Calculated properties

With GW (G₀W₀@r2SCAN), we obtain for BeTe (beryllium telluride) (F$\bar{4}$3m) (start: r²SCAN) a theoretical bandgap energy of 3.26 eV. Measurements on it find a band gap of 2.8 eV. Calculations on silver magnesium indium telluride (AgMg$_2$InTe$_4$) (I$\bar{4}$2m) with G0W0 with spin-orbit coupling yield a theoretical bandgap energy of 2.20 eV. Calculations on KTl(CN)$_4$ (potassium tetracyanothallate(III)) (I4$_1$/a) with DFT-r2SCAN yield a theoretical bandgap energy of 5.96 eV. Calculations on CaNb2O4 (Pbcm) with an optimally tuned hybrid with spin-orbit coupling yield a theoretical bandgap energy of 2.02 eV. Calculations on In4AsP3 (Amm2) with an optimally tuned hybrid with spin-orbit coupling yield a theoretical bandgap energy of 1.05 eV. Calculations on calcium scandium oxide (Ca$_3$Sc$_4$O$_9$) (R32) with an optimally tuned hybrid yield a theoretical bandgap energy of 6.58 eV. Calculations on ordered Mg$_{0.8}$Cd$_{0.2}$Te (R3m) with DFT-HSE06 yield a theoretical bandgap energy of 2.53 eV. Calculations on potassium copper zirconium selenide (KCuZrSe$_3$) (Cmcm) with DD-RSH-CAM with spin-orbit coupling yield a theoretical bandgap energy of 1.19 eV. Experiment gives KCuZrSe3 (Cmcm) a band gap of 0.9 eV (powder, diffuse reflectance). Calculations on BaInSb (Pnma) with r2SCAN+rVV10 yield a theoretical bandgap energy of 0.00 eV. Calculations on RaBaDy4O8 (Pmc21) with PBE0 (remark: 4f levels left out) yield a theoretical bandgap energy of 5.55 eV. With DFT-r2SCAN, we obtain for Hf2Mn (Fd-3m) a theoretical bandgap energy of 0.00 eV. Calculations on RbZnPO$_4$ (rubidium zinc phosphate) (P2$_1$) with DFT-r2SCAN yield a theoretical bandgap energy of 4.47 eV. With DFT-r2SCAN, we obtain for wurtzite cadmium monoxide (P6$_3$mc) a theoretical bandgap energy of 0.18 eV. In the lab, CdO (Fm-3m) shows an optical gap of 2.2 eV. Calculations on N$_3$OTi$_3$ (I$\bar{4}$3m) with DFT-r2SCAN yield a theoretical bandgap energy of 0.00 eV. With DD-r2SCANH with spin-orbit coupling, we obtain for AsCdIn$_3$Te$_4$ (P1) a theoretical bandgap energy of 1.28 eV. Calculations on InS$_3$Si (R$\bar{3}$) with HSE06+D3 yield a theoretical bandgap energy of 2.31 eV.